Crystal, Space group, System, Theory, Remark, Net moment [μB per atom], experiment
ScCo2Ga4 intermetallic, I4/mmm, 8 GPa, DFT-r2SCAN, -, 0.13, -
Fe2CoGe, F-43m, +2% uniaxial strain along [001], PBEsol+SOC, -, 1.25, "unstrained Fe2CoGe (F-43m): saturation moment per atom 1.25 μB (polycrystal, 5 K, SQUID magnetometry at 5 T)"
Fe7Re6 intermetallic, R-3m, -, DFT-HSE06, -, 1.71, -
VP2O6F2, P-3, -, HSE06+D3(BJ), -, 0.09, -
magnesium ruthenium cobalt carbide (MgRuCo2C), P4/mmm, "+3% equibiaxial strain in (001), other strain components zero", DFT-PBEsol, -, 0.39, -
VMoS2Se2, R3m, -0.8% biaxial strain parallel to (0001), HSE06+D3(BJ), -, 0.17, -
CrAu5 intermetallic, Pm, -, DFT-PBEsol, -, 0.00, -
molybdenum tin selenide (MoSnSe4), Imm2, in the unit cell of ZrSnSe4, MS0, -, 0.33, -
Fe3Pd5 intermetallic, Cmmm, ↑↓↑↓ spin stacking of (100) planes, DFT-PBEsol, -, 0.00, -
U2Cu4Bi5 intermetallic, I4/mmm, -, r²SCAN+SOC, not the ground state, 0.45, -
EuAg2Ga2 intermetallic, I4/mmm, -, DFT-r2SCAN, -, 1.42, -
spinel Ni2GeO4, -, -, TASK, -, 0.57, -
titanium iridium oxide (TiIrO3), R-3m, -, PBEsol+U, -, 0.16, -
CoFe3Ni4, P4/mmm, -, AM05, -, 1.48, -
manganese cobalt germanide (MnCo2Ge), Fm-3m, -1.6% biaxial strain parallel to (001), DFT-PBEsol, -, 1.25, unstrained MnCo2Ge (Fm-3m): saturation moment per atom 1.28 μB
Ni7Co intermetallic, R-3m, in the unit cell of Fe7Co, AM05, -, 0.72, -
Heusler FeCo2Ge, Fm-3m, -1% biaxial strain parallel to (001), PBEsol+SOC, -, 1.32, "unstrained FeCo2Ge (L2_1, Fm-3m): saturation moment per atom 1.43 μB"
HoFe3Cu2 intermetallic, P6/mmm, -, BLYP+U, -, 1.55, -
Co6CuAg intermetallic, Pmm2, 10 GPa, DFT-r2SCAN, -, 1.39, -
TiCo2Al, Fm-3m, on the lattice of TiPt2Al, DFT-PBEsol, -, 0.25, "unstrained TiCo2Al (L2_1 Heusler, Fm-3m): saturation moment per atom 0.185 μB"
GeCu3O4, Pc, -, DFT-r2SCAN, -, 0.13, -
uranium antimonide (USb), P63/mmc, optimized from the NiAs prototype, MS0, -, 1.41, -
Fe2Pd3 intermetallic, Cmcm, up-up-down-down magnetic structure, DFT-HSE06, -, 0.00, -
K3RhO4, I4/mmm, -, vdW-DF2, -, 0.25, -